Calculated properties

Calculations on Si3C (space group R3, no. 146) with r²SCAN yield a lattice parameter along the a axis of 5.963 Å and a lattice parameter c of 17.17 Å.

Calculations on Na substituting for Cd in Cu2CdSiSe4 (space group Pmn21) (1 in 4) with r²SCAN yield a lattice parameter along the a axis of 8.073 Å, a b-axis length of 6.788 Å, a lattice parameter c of 6.580 Å, a mean dopant-site bond length (CN = 4) of 2.765 Å and a volumetric strain based on volume per atom of 0.553 %.

Calculations on a copper atom occupying a nickel lattice site (site 2 of 4) in Ni4Co5Rh (space group P1, no. 1) (sublattice concentration 1/12) with r²SCAN yield a lattice parameter along the a axis of 4.321 Å, a b-axis length of 5.003 Å, a lattice parameter c of 5.614 Å, a mean dopant-site bond length (CN = 12) of 2.512 Å and a volumetric strain based on volume per atom of 0.330 %.

Calculations on a vanadium atom occupying a niobium lattice site in Heusler AlRu2Nb (sublattice concentration 1/8) with r²SCAN yield a lattice parameter along the a axis of 6.132 Å, a mean dopant-site bond length (CN = 8) of 2.616 Å and a volumetric strain based on volume per atom of -1.101 %.

Experiment gives Na5Co2S4Br (I4mm) a = 9.146, c = 6.256 Å (single crystal, 293 K, single-crystal X-ray diffraction). Calculations on Na5Co2S4Br (space group I4mm) with GGA-PBEsol yield a lattice parameter along the a axis of 8.971 Å and a lattice parameter c of 6.089 Å.

In experiments on Lu2SiO5 (P21/c), a = 8.987, b = 6.706, c = 6.595 Å (X-ray diffraction, on the paper's own axes). Calculations on Lu2SiO5 (space group P21/c) with HSE yield a lattice parameter along the a axis of 9.094 Å, a b-axis length of 6.630 Å, a lattice parameter c of 6.656 Å and an interaxial angle β in the conventional cell of 101.2 degrees.

With r²SCAN, we obtain for a germanium atom occupying an aluminum lattice site (site 2 of 2) in ordered CoGa0.25Al0.75 (space group Pmmm, no. 47) (sublattice concentration 1/12) a lattice parameter along the a axis of 2.836 Å, a b-axis length of 3.999 Å, a lattice parameter c of 7.995 Å, a mean dopant-site bond length (CN = 8) of 2.422 Å and a volumetric strain based on volume per atom of 0.180 %.

Calculations on Al substituting for Cu in Cu6MnO8 (space group I4/mmm) (1 in 12) with r²SCAN yield a lattice parameter along the a axis of 6.418 Å, a lattice parameter c of 9.045 Å, a mean dopant-site bond length (CN = 4) of 1.784 Å and a volumetric strain based on volume per atom of 0.531 %.

Calculations on Sn7Pd4Sr3 (space group P-1, no. 2) with r²SCAN yield a lattice parameter along the a axis of 4.617 Å, a b-axis length of 8.943 Å and a lattice parameter c of 9.137 Å.

Calculations on PdSr3Ba2 (space group Immm, no. 71) with r²SCAN yield a lattice parameter along the a axis of 4.502 Å, a b-axis length of 6.046 Å, a lattice parameter c of 22.52 Å, a volumetric mass density of 3.489 g/cc, a mean nearest-neighbour distance of 3.489 Å and a smallest interatomic separation of 3.023 Å.

Calculations on CaIrAl4Si2 (space group P4/mmm) with r²SCAN yield a lattice parameter along the a axis of 4.143 Å and a lattice parameter c of 8.368 Å.

With HSE, we obtain for Ru substituting for Ge in rutile GeO2 (space group P42/mnm) (1 in 8) a lattice parameter along the a axis of 4.419 Å, a lattice parameter c of 2.897 Å, a mean dopant-site bond length (CN = 6) of 1.951 Å and a volumetric strain based on volume per atom of 1.716 %.

With r²SCAN, we obtain for WTi2ZrC4 (space group C2/m, no. 12) a lattice parameter along the a axis of 10.35 Å, a b-axis length of 3.132 Å, a lattice parameter c of 5.436 Å, a volumetric mass density of 8.025 g/cc, a mean nearest-neighbour distance of 2.175 Å and an interaxial angle β in the conventional cell of 100.3 degrees.

Calculations on Ti2NbCN2 (space group I4/mmm) with r²SCAN yield a lattice parameter along the a axis of 3.066 Å and a lattice parameter c of 12.95 Å.

Measurements on MoN (P-6m2) find a = 2.86, c = 2.8 Å (Bh (WC type)). Measurements on MoN (hexagonal) find a density of 9.2 g/cm³ (298 K). With r²SCAN, we obtain for delta1-MoN a lattice parameter along the a axis of 2.865 Å, a lattice parameter c of 2.846 Å, a volumetric mass density of 9.025 g/cc, a mean nearest-neighbour distance of 2.182 Å and a mean separation ⟨d⟩ between molybdenum and its 6 closest neighbors of 2.182 Å.

Calculations on Hf3ZrO (space group Pm-3m) with r²SCAN yield a lattice parameter along the a axis of 4.498 Å, a volumetric mass density of 11.73 g/cc, a mean nearest-neighbour distance of 2.435 Å and a mean separation ⟨d⟩ between hafnium and its 2 closest neighbors of 2.249 Å.

With r²SCAN, we obtain for Te substituting for As (site 1 of 4) in Ga8As5Sb3 (space group Pmm2) (1 in 10) a lattice parameter along the a axis of 4.180 Å, a b-axis length of 8.367 Å, a lattice parameter c of 11.73 Å, a mean dopant-site bond length (CN = 4) of 2.729 Å and a volumetric strain based on volume per atom of 2.816 %.

With r²SCAN, we obtain for Cu4Pd (space group C2/m, no. 12) a lattice parameter along the a axis of 8.146 Å, a b-axis length of 3.668 Å, a lattice parameter c of 5.763 Å, a volumetric mass density of 9.815 g/cc, a mean nearest-neighbour distance of 2.530 Å and an interaxial angle β in the conventional cell of 134.9 degrees.

In the lab, CaH12O6Cl2 (P321) shows a = 7.86 Å. With r²SCAN, we obtain for antarcticite (CaH12O6Cl2) a lattice parameter along the a axis of 7.842 Å and a lattice parameter c of 3.902 Å.

Calculations on InCu3BaS4 (space group Ama2, no. 40) with r²SCAN yield a lattice parameter along the a axis of 10.56 Å, a b-axis length of 10.76 Å and a lattice parameter c of 6.683 Å.

Calculations on Ca4Zn3In (space group I4/mmm) with r²SCAN yield a lattice parameter along the a axis of 5.267 Å, a lattice parameter c of 14.69 Å, a volumetric mass density of 3.841 g/cc, a mean nearest-neighbour distance of 3.193 Å and a smallest interatomic separation of 3.178 Å.

Calculations on SnTi3O (space group Cmcm, no. 63) with r²SCAN yield a lattice parameter along the a axis of 3.134 Å, a b-axis length of 11.20 Å, a lattice parameter c of 8.476 Å, a volumetric mass density of 6.212 g/cc, a mean nearest-neighbour distance of 2.243 Å and a mean separation ⟨d⟩ between titanium and its 2 closest neighbors of 2.112 Å.

Calculations on Y substituting for La in La2HfO5 (space group Cmcm) (1 in 8) with HSE yield a lattice parameter along the a axis of 4.181 Å, a b-axis length of 11.87 Å, a lattice parameter c of 11.11 Å, a mean dopant-site bond length (CN = 6) of 2.312 Å and a volumetric strain based on volume per atom of -1.482 %.

Calculations on PtW4Ta5 (space group P4/mmm, no. 123) with r²SCAN yield a lattice parameter along the a axis of 3.251 Å, a lattice parameter c of 15.91 Å, a volumetric mass density of 18.13 g/cc, a mean nearest-neighbour distance of 2.781 Å and a smallest interatomic separation of 2.746 Å.

With GGA-PBEsol, we obtain for Fe substituting for Cr in CrPd3Au2 (space group P2/m) (1 in 4) a lattice parameter along the a axis of 3.975 Å, a b-axis length of 3.841 Å, a lattice parameter c of 6.265 Å, a mean dopant-site bond length (CN = 12) of 2.746 Å and a volumetric strain based on volume per atom of -0.313 %.

With r²SCAN, we obtain for a hafnium atom occupying a scandium lattice site (site 1 of 3) in Cu4Sc3Y (space group P4/mmm, no. 123) (sublattice concentration 1/12) a lattice parameter along the a axis of 4.650 Å, a lattice parameter c of 6.624 Å, a mean dopant-site bond length (CN = 8) of 2.726 Å and a volumetric strain based on volume per atom of -0.005 %.

Calculations on an indium atom occupying a bismuth lattice site in BiBa3O (space group Pm-3m, no. 221) (sublattice concentration 1/8) with r²SCAN yield a lattice parameter along the a axis of 5.457 Å, a mean dopant-site bond length (CN = 12) of 3.822 Å and a volumetric strain based on volume per atom of 0.542 %.

Calculations on a zinc atom occupying a magnesium lattice site in MgSc2CSn (space group P2/m, no. 10) (sublattice concentration 1/6) with r²SCAN yield a lattice parameter along the a axis of 4.320 Å, a b-axis length of 4.556 Å, a lattice parameter c of 4.555 Å, a mean dopant-site bond length (CN = 2) of 2.063 Å and a volumetric strain based on volume per atom of -0.825 %.

Calculations on V substituting for Nb (12-fold site) in Be2Nb3 (space group P4/mbm) (1 in 18) with r²SCAN yield a lattice parameter along the a axis of 6.477 Å, a lattice parameter c of 3.358 Å, a mean dopant-site bond length (CN = 12) of 2.786 Å and a volumetric strain based on volume per atom of -1.054 %.

With r²SCAN, we obtain for an indium atom occupying a tin lattice site in SnCrRbSe4 (space group Pm, no. 6) (sublattice concentration 1/4) a lattice parameter along the a axis of 6.541 Å, a b-axis length of 3.821 Å, a lattice parameter c of 8.580 Å, a mean dopant-site bond length (CN = 6) of 2.744 Å and a volumetric strain based on volume per atom of -0.247 %.

Calculations on CuTl2Cl2Br2 (space group I4/mmm, no. 139) with GGA-PBEsol yield a lattice parameter along the a axis of 4.793 Å, a lattice parameter c of 15.86 Å, a volumetric mass density of 6.410 g/cc, a mean nearest-neighbour distance of 2.666 Å and a mean separation ⟨d⟩ between thallium and its 9 closest neighbors of 3.313 Å.

With GGA-PBEsol, we obtain for a film with its surfaces parallel to the (001) planes of AgFe2S3 (thickness t ≈ 11 Å) a lattice parameter along the a axis of 6.165 Å, a b-axis length of 6.239 Å, a mean nearest-neighbour distance of 2.169 Å and an out-of-plane distance between the outermost atoms of 9.313 Å.